## Fe3Ni7 [C2/m], +3% biaxial strain in the (001) plane
HSE03 results
calculated VBM–CBM gap: 0.00 eV

## FrCrTe2 [#166]
HSE results
cell volume per atom: 33.6 Å³ per atom

## Nb2HfTaC2N2 [#12]
SevenNet-0 (machine-learned potential) results
isotropic shear modulus μ (Hill approximation): 106.8 GPa
polycrystalline Young's modulus (Hill): 285.2 GPa
Hill-averaged Poisson ratio: 0.335
polycrystalline longitudinal elastic wave velocity v_l: 6.295 km s⁻¹
aggregate shear-wave velocity V_S: 3.135 km s⁻¹
elastic Debye temperature θ_D: 465.2 K

## CdGeTe [#156]
rVV10 results
electronic density of states near the Fermi level (within about 0.2 eV): 0.328 states/eV per atom
average v_F: 5.839 10⁵ m/s
isotropic shear modulus μ (Hill approximation): 14.54 GPa
polycrystalline Young's modulus (Hill): 36.94 GPa
C11: 49.94 GPa
C12: 7.88 GPa

## CrNbO3 [#167]
LDA results
remark: doubtful: it includes the strain energy of another functional's geometry
ΔE_f: -2.28 eV/atom

## Ni3In2Se2 shandite
optB88-vdW results
calculated VBM–CBM gap: 0.00 eV

## Hf2IrAl5 [#12]
HSE03 results
calculated VBM–CBM gap: 0.00 eV

## BaCa2GaO4F [#140]
r²SCAN results
cell volume per atom: 13.7 Å³ per atom

## Ge3Sc2Se3Te3 [R3m], at 4 GPa
rev-vdW-DF2 results
electronic density of states near the Fermi level (within about 0.4 eV): 0.258 states/eV per atom

## Co4AuSn5 [#123], keeping the Co4AuGa5 lattice
r²SCAN results
average nearest-neighbor distance ⟨d_NN⟩: 2.518 Å
average Sn-site bond length (first coordination sphere): 2.494 Å

## CuAl2-type dichromium boride, (001) biaxial strain, ε = +2%
r²SCAN results
cell volume per atom: 9.5 Å³ per atom
expt.: unstrained Cr2B (I4/mcm): volume = 9.67 Å³/atom (diffraction)

## CuSiO3 (copper(II) metasilicate) [#51], -2.4% biaxial strain parallel to (001), zero out-of-plane strain
PET-OMat-S+D3(BJ) (machine-learned potential) results
remark: not the ground state
strain energy: 8.661 meV atom⁻¹
half-trace of the in-plane stress tensor (compression negative): -5.214 GPa